Computed values

Rb2AgCoCl6 (P-3m1) | GGA-PBEsol | average volume per atom: 26 Å3/atom
TiPd3 (Pmmn), -1.5% biaxial strain in the (001) plane | MEAM (force field) | average volume per atom: 15 Å3/atom; vs experiment: unstrained TiPd3 (Pm-3m): volume 13.94 Å³/atom (diffraction)
ThSi2-type YSi2 (I41/amd) | GGA-PBEsol | mass density: 4.294 g cm⁻³ | mean nearest-neighbour distance: 2.561 Å | unit cell dimension a: 3.930 Å | lattice parameter c: 14.53 Å | Y-site bond length averaged over the 12 nearest neighbours: 3.060 Å; vs experiment: density 4.39 g/cm³ (tetragonal, theoretical density), a = 4.04, c = 13.42 Å (alpha-ThSi2 type)
RbBaAs (P-62m) | r2SCAN meta-GGA | conduction-band effective mass: 0.22 m0
Pt2Co2GeSi3 (Pm) | GGA-PBEsol | density of states N(E) averaged over approximately EF ± 0.2 eV: 0.232 states/eV per atom
CsCuAs (C2/m) | PET-OMAD-S (machine-learned potential) | Hill-averaged shear modulus GH: 9.16 GPa | E_Hill: 24.34 GPa | Voigt-Reuss-Hill Poisson ratio ν_VRH: 0.328 | vL (polycrystal): 2.666 km s⁻¹ | transverse acoustic velocity vT in polycrystalline form: 1.348 km s⁻¹ | Debye temperature (elastic): 145.1 K
MgTa2S4 (Imm2), at 8 GPa | HSE06 hybrid DFT | average volume per atom: 17 Å3/atom
C14H24N2NiO15P4 (C2/c), +2% biaxial strain in the (001) plane, other dimensions held | N12-SX | theoretical band gap: 4.0 eV